Simulation summary

compound  space group  case  method  volume per atom [Å³ per atom]  measured
ZnCdMnNbO<sub>6</sub>  P1, No. 1  spins alternating (001) planes  PBEsol  11.2  -
ditantalum boride  I4/mcm, No. 140  -  PET-MAD-S 1.6 (machine-learned potential)  13.6  volume = 13.56 Å³/atom (diffraction)
Ag<sub>2</sub>ZnSiSSe<sub>3</sub>  Cc, No. 9  -  PBEsol  22.7  -
LiGeN  Pnma  -  HSE06  26.3  -
PbHg<sub>4</sub>S<sub>5</sub>  I4/mmm, No. 139  -  N12  21.9  -
GaSCl  Amm2, No. 38  +0.75% biaxial strain in the (001) plane  r2SCAN+D3(BJ)  26.1  -
Pt<sub>3</sub>Ni<sub>7</sub>  Amm2, No. 38  -  PBEsol  11.9  -
triclinic CaGe<sub>2</sub>O<sub>5</sub>  -  -  HSE06  11.4  volume = 11.35 Å³/atom (diffraction)
Ni7AgIn4  Imm2  at 5 GPa  r2SCAN  13.9  -
GaB<sub>4</sub>P<sub>5</sub>  R3m, No. 160  -  r2SCAN  13.2  -
BaSrAu<sub>3</sub>Pb<sub>4</sub>As  Pmm2, No. 25  -  r2SCAN+SOC  28.4  -
Sr2ZnGa  R3m  -  PET-OMat-S (machine-learned potential)  34.8  -
Hf<sub>3</sub>CoNi<sub>2</sub>Si<sub>3</sub>  P3m1, No. 156  +3% uniaxial strain along [0001]  SevenNet-0 (machine-learned potential)  16.4  -
ordered PbZnS<sub>1.5</sub>Te<sub>0.5</sub>  Amm2, No. 38  -  HSE06  28.0  -
LiGaSnSe4  I-4  -  HSE06  26.9  -
RbBaCl3  P4/mbm  -  PBEsol  37.7  -
Cr3Ge  Fm-3m  -1% biaxial strain in the (111) plane  PBEsol  11.8  -
Li2PtCl6  Fm-3m  -  HSE06  24.1  -
MnIn<sub>2</sub>SnO<sub>6</sub>  R3, No. 146  -  PBEsol  12.3  -
NdMgPO  R-3m, No. 166  -  PBEsol  18.3  -
ordered CdSn<sub>0.5</sub>Ge<sub>0.5</sub>P<sub>1.5</sub>As<sub>0.5</sub>  Pm, No. 6  -  PBEsol  24.6  -
CoIr<sub>4</sub>Zn  P4/mmm, No. 123  -  PET-OMat-S (machine-learned potential)  13.9  -
VAgCd₂  P4/mmm  -  LDA  17.0  -
Ge<sub>5</sub>Se<sub>6</sub>  R-3m, No. 166  -  r2SCAN+rVV10  22.2  -